Simulation summary

formula & space group & functional & shear modulus G [GPa] & elastic modulus (E) [GPa] & measured \\
\hline
ZrNbMn$_{3}$Si & #164 & r2SCAN meta-GGA & 108 & 249 & - \\
MgTeO$_{4}$ & #14 & r2SCAN+rVV10 & 98 & 242 & - \\
Th$_{5}$Ir$_{2}$Pt$_{2}$Cd & #10 & r2SCAN meta-GGA & 25 & 70 & - \\
Ti$_{4}$SiAs$_{3}$ & #187 & r2SCAN meta-GGA & 73 & 183 & - \\
Cr$_{2}$Th$_{3}$N$_{6}$ & #139 & r2SCAN meta-GGA & 125 & 313 & - \\
orthorhombic Y4AuTe3 & Cmmm & r2SCAN+rVV10 & 31 & 79 & - \\
V12Cu3Ga4AlN4 & R3 & DFT (PBEsol) & 139 & 345 & - \\
Cs$_{2}$TlNiBr$_{3}$Cl$_{3}$ & #139 & r2SCAN meta-GGA & 12 & 31 & - \\
Ac2NiMnO6 & Fm-3m & r2SCAN+U & 109 & 274 & - \\
Zr$_{2}$MoAl & #225 & r2SCAN meta-GGA & 43.7 & 119 & - \\
Ti$_{3}$Si & #82 & r2SCAN meta-GGA & 65 & 168 & - \\
Fe$_{3}$Rh$_{4}$In & #229 & r2SCAN meta-GGA & 84 & 220 & - \\
TlCd$_{5}$O(OH)$_{6}$F$_{5}$ & #6 & r2SCAN+rVV10 & 27 & 75 & - \\
Cs10Ge4MoS16 & Cm & r2SCAN meta-GGA & 5 & 12 & - \\
InAl(BO$_{3}$)$_{2}$ & #5 & r2SCAN meta-GGA & 79 & 207 & - \\
CrO$_{3}$ & #40 & r2SCAN+U+rVV10 & 10 & 26 & - \\
infinite-layer CaCuO$_{2}$ & - & r2SCAN meta-GGA & 75 & 190 & - \\
CoAlCr$_{2}$N$_{4}$ & #166 & r2SCAN meta-GGA & 198.2 & 483 & - \\
NiO & #194 & r2SCAN+U & 97 & 253 & NiO (Fm-3m): shear modulus 90.8 GPa (at 298 K, from the elastic constants), Young's modulus 231.9 GPa (single crystal, 298 K) \\
CaYFe$_{4}$Si$_{4}$ & #123 & DFT (PBEsol) & 71 & 180 & - \\
Ba2Hg6Sc3CrOs4O24 & R-3 & r2SCAN+rVV10 & 73 & 193 & - \\
NbMnSi & #189 & r2SCAN meta-GGA & 109 & 267 & - \\
V$_{9}$Cr$_{3}$Ni$_{4}$ & #123 & r2SCAN meta-GGA & 69 & 181 & - \\
CsAg2F6 & P4/m & r2SCAN meta-GGA & 20 & 52 & - \\